Simulation summary

formula & space group & functional & remark & formation energy [eV/atom] & lab value \\
\hline
ScAl2B2N5 & Imm2 & PET-OMat-S (machine-learned potential) & - & -1.04 & - \\
HfTiLi2 & P4mm & WC & - & 0.13 & - \\
LiGaTe2 & P-4m2 & r2SCAN & - & -0.73 & - \\
CuY2ScN & P4/mmm, tetragonal & HSE06 & doubtful: it includes the strain energy of another functional's geometry & -0.82 & - \\
HfZr2MoN4 & P3m1, trigonal & r2SCAN & - & -1.40 & - \\
MnFeZn4 & P4/mmm, tetragonal & SevenNet-l3i5 (machine-learned potential) & - & 0.01 & - \\
Hf2TiNbN4 & P3m1, trigonal & AM05 & doubtful: it includes the strain energy of another functional's geometry & -1.60 & - \\
TlGaCl5F & P1, triclinic & r²SCAN+D3(BJ)-ATM & doubtful: it includes the strain energy of another functional's geometry & -1.26 & - \\
CaGe2Al2 & P4/nmm & BEEF-vdW & - & -0.21 & - \\
Zn2PCl2 & C2/m & MACE-MPA-0 (machine-learned potential) & - & -0.75 & - \\
Hg8SeTe7 & P3m1, trigonal & r2SCAN & - & -0.19 & - \\
AgGaSe2O8 & C2/m, monoclinic & MACE-MPA-0 (machine-learned potential) & - & -0.96 & - \\
AgTlTe & Cmcm, orthorhombic & optB86b-vdW & doubtful: it includes the strain energy of another functional's geometry & -0.17 & AgTlTe (Pnma): formation enthalpy -64 kJ/mol (at 298 K, by electromotive force measurements) \\
LaRh2ZnIn2 & Cccm & PBEsol & - & -0.47 & - \\
TaMoRhPt & Pmmm & PBEsol & - & -0.49 & - \\
CaP2 & P21/m, monoclinic & LDA & doubtful: it includes the strain energy of another functional's geometry & -0.86 & - \\
MgCdSeS & Pmm2, orthorhombic & PBEsol & - & -0.91 & - \\
Cd3ZnSTe3 & P3m1, trigonal & PBEsol+SOC & doubtful: it includes the strain energy of another functional's geometry & -0.40 & - \\
Ta2WRu & Fm-3m, cubic & rSCAN & - & -0.31 & - \\
LiZrBi & P4/nmm, tetragonal & N12 & - & -0.28 & - \\
MgPt2Zn3 & P6/mmm & r2SCAN & - & -0.52 & - \\
Ga2S2Te & R3m, rhombohedral & rev-vdW-DF2 & - & -0.44 & - \\
Ta2Nb4MoW5 & I4/mmm & PET-OMAD-S (machine-learned potential) & - & -0.05 & - \\
CrWN2 & Pmm2 & revTPSS & doubtful: it includes the strain energy of another functional's geometry & -0.33 & - \\
CsRb2InCl4 & P2/m, monoclinic & LDA & - & -2.06 & - \\
CdV2Te4 & C2/m, monoclinic & PBEsol & - & -0.26 & - \\
SnMgSeTe & P63mc, hexagonal & r²SCAN+rVV10 & - & -0.72 & - \\
Rh3Hg2Sb & P-3m1, trigonal & PBEsol & - & -0.10 & - \\
CaAuMgSi2 & I-4m2 & MS-PBEl & - & -0.45 & - \\
BaCaBeSb2 & Cmc21, orthorhombic & PBEsol & - & -0.75 & - \\
Ba2NiCu & R3m, rhombohedral & PBEsol & - & -0.01 & - \\
Nb3Pd & P4/mmm, tetragonal & TPSS & - & -0.10 & - \\